TaSi2 (tantalum silicide) (I4/mmm) by PBE => average volume per atom 15 Å^3/atom; vs experiment: TaSi2 (P6422): volume = 14.47 Å³/atom (diffraction)
Sn4Ge2SeTe5 (P3m1), +3% biaxial strain in the (0001) plane by SevenNet-0 (machine-learned potential) => average volume per atom 31 Å^3/atom